Simulation summary

tetragonal PdBa$_2$O$_2$Cl$_2$ (space group I4/mmm, no. 139)
functional: DFT-PBE
density ρ: 5.39 g/cm³
E$_{compound}$ − E$_{competing}$ phases: 46 meV/atom
atomisation energy per atom: 4.37 eV per atom
electronic density of states at the Fermi level N(E$_F$): 0.50 per eV per atom

pyrolusite (MnO$_2$)
functional: r2SCAN+rVV10
largest atom-resolved magnetic moment: 2.38 μ_B
magnetization: 0.00 T
energy by which FM order is favored over the best competing order: -59.6 meV per magnetic atom
measured: ordered moment 2.34 μB (rutile, for Mn, neutron scattering)

monoclinic TiNiNaCl$_7$ (space group C2/m, no. 12)
functional: DFT-PBE
density ρ: 1.96 g/cm³
E$_{compound}$ − E$_{competing}$ phases: 89 meV/atom
atomisation energy per atom: 3.42 eV per atom

GaRuO4 (space group I41md), transition: Néel
functional: r2SCAN linear response, mean field
mean-field T_N from linear-response exchange constants: 397 K

orthorhombic Mn$_2$Tc (space group Cmcm, no. 63)
functional: DFT-r2SCAN
net spin moment: 1.03 μB per atom

tetragonal AuNiZr (space group I4mm, no. 107)
functional: DFT-r2SCAN
density ρ: 11.60 g/cm³
E$_{compound}$ − E$_{competing}$ phases: 33 meV/atom
atomisation energy per atom: 5.11 eV per atom
electronic density of states at the Fermi level N(E$_F$): 0.38 per eV per atom

rhombohedral VCdTlO$_4$ (space group R3, no. 146)
functional: DFT-r2SCAN
theoretical bandgap energy: 3.49 eV

monoclinic VTi$_2$C$_2$ (space group C2/m, no. 12)
functional: DFT-r2SCAN
volume per atom: 11.4 Å^3/atom

monoclinic V$_2$CdO$_5$Cl$_2$ (space group P2$_1$/m, no. 11)
functional: r2SCAN+rVV10
theoretical lowest direct bandgap: 0.89 eV

orthorhombic CoCrP (space group Pnma, no. 62)
functional: DFT-PBE
volume per atom: 11.4 Å^3/atom

KLi(NO3)2 (space group R-3)
functional: DFT-r2SCAN
net spin moment: 0.00 μB per atom

monoclinic AuCl$_3$ (space group P2$_1$/c, no. 14)
functional: DFT-HSE06
theoretical bandgap energy: 2.35 eV

CrMoO4 (space group Pm)
functional: r2SCAN+U
remark: the magnetic order is undecided
largest atom-resolved magnetic moment: 2.43 μ_B
magnetization: 0.69 T
energy by which FM order is favored over the best competing order: 1 meV per magnetic atom

monoclinic NiKO$_2$ (space group C2/m, no. 12), double counting: following, kelvin: 600
functional: PBEsol+DMFT at 600 K, paramagnetic
paramagnetic DFT+DMFT gap: 0.2 eV
largest dynamically screened local magnetic moment along a single axis in the paramagnetic phase (DMFT): 1.0 μ_B
largest equal-time local moment ⟨m_z²⟩^(1/2) from dynamical mean-field theory (DMFT): 1.37 μ_B

TlVF6 (space group P42/mcm)
functional: DFT-r2SCAN
density ρ: 4.56 g/cm³
E$_{compound}$ − E$_{competing}$ phases: 19 meV/atom
atomisation energy per atom: 4.27 eV per atom

B-type Sm$_2$O$_3$
functional: DFT-PBE
remark: 4f levels left out
theoretical bandgap energy: 3.76 eV
measured: Sm2O3 (B-form, C2/m): optical gap 5.04 eV (film, 298 K, UV absorption edge)